Computed values

GaIn2N3 (#119) by PBEsol → atomic volume 14 Å³ per atom
Al5Cu3Pt2 (#123) by PET-OMat-S (machine-learned potential) → atomic volume 14 Å³ per atom
Co2NiTi (#123), -0.8% biaxial strain in the (100) plane by PBEsol → atomic volume 11 Å³ per atom
HfO2 (#137) by vdW-DF2 → atomic volume 12 Å³ per atom; vs experiment: HfO2 (P21/c): volume 11.53 Å³/atom (diffraction)
cubic Rb2SiF6 (Fm-3m), -0.5% uniaxial strain along [001] by r²SCAN → atomic volume 16 Å³ per atom
CrLi4MnO6 (#15) by PBE+U → atomic volume 9 Å³ per atom
Al2Fe7Ga2 (#187) by MACE-MPA-0 (machine-learned potential) → atomic volume 13 Å³ per atom
alpha-N4Si3 by SevenNet-0 (machine-learned potential) → atomic volume 11 Å³ per atom; vs experiment: volume 10.49 Å³/atom (diffraction)
SSe3W2 (#164) by r2SCAN+D3(BJ) → atomic volume 20 Å³ per atom
orthorhombic NiGe (Pnma), -1% biaxial strain in the (010) plane by MACE-MPA-0 (machine-learned potential) → atomic volume 14 Å³ per atom; vs experiment: unstrained NiGe (Pnma): volume 13.40 Å³/atom (diffraction)
Ca4Mg7Zn (Amm2), +1% biaxial strain in the (001) plane by PBEsol → atomic volume 27 Å³ per atom
C5Nb3VW (#160) by PET-OMat-S (machine-learned potential) → atomic volume 11 Å³ per atom
Hg2SeTe (#156) by PBEsol → atomic volume 32 Å³ per atom
19H-SiC (P3m1), +1.5% biaxial strain in the (11-20) plane by PBEsol → atomic volume 11 Å³ per atom; vs experiment: unstrained SiC (P3m1): volume 10.34 Å³/atom (diffraction)
Co2CuRu (#44) by SevenNet-0 (machine-learned potential) → atomic volume 12 Å³ per atom
Br2CuO2Sr2 (#139) by r2SCAN+D3(BJ) → atomic volume 19 Å³ per atom; vs experiment: volume 19.50 Å³/atom (diffraction)
Au4KLaO8 (#82), -1% biaxial strain in the (001) plane by SevenNet-0 (machine-learned potential) → atomic volume 15 Å³ per atom
O2SnZn (#99) by PBE+D3(BJ) → atomic volume 17 Å³ per atom
β-quartz O2Si, +0.8% biaxial strain in the (0001) plane by non-SCC DFTB (tight binding) → atomic volume 13 Å³ per atom; vs experiment: unstrained O2Si (P6222): volume 13.23 Å³/atom (diffraction)
MgO5Zn4 (#119) by r²SCAN → atomic volume 12 Å³ per atom
Al3AsGa3P5 (#156), -0.5% biaxial strain in the (0001) plane by PET-OMat-S+D3(BJ) (machine-learned potential) → atomic volume 20 Å³ per atom
AlNbO4 (P-4m2) by PBE → atomic volume 10 Å³ per atom
AlSbV6 (#187), at 7.5 GPa by r²SCAN → atomic volume 14 Å³ per atom
O4ScTa (#36), +1.2% uniaxial strain along [100] by PBE → atomic volume 13 Å³ per atom
C2HfZr (#123), -1.2% uniaxial strain along [001] by PET-MAD-S 1.6 (machine-learned potential) → atomic volume 13 Å³ per atom
Si8Ti3Zr (#38), +1.6% uniaxial strain along [010] by PET-MAD-S 1.6 (machine-learned potential) → atomic volume 15 Å³ per atom
AgSn2Sb2 (P-3m1), at 2 GPa by PBE → atomic volume 25 Å³ per atom
AsBiGaIn (#156) by MACE-MPA-0 (machine-learned potential) → atomic volume 31 Å³ per atom
O8Si3Sn (#47) by rigid-ion Morse (force field) → atomic volume 9 Å³ per atom
beta-GaSe (#194), at 0.5 GPa by PET-OMAD-S+D3(BJ) (machine-learned potential) → atomic volume 23 Å³ per atom; vs experiment: GaSe (P63/mmc) at ambient pressure: volume 24.24 Å³/atom (diffraction)
Ga2InS6Sc (#164) by r²SCAN → atomic volume 21 Å³ per atom
Si by SCC-DFTB (tight binding) → atomic volume 20 Å³ per atom; vs experiment: volume 20.02 Å³/atom (diffraction)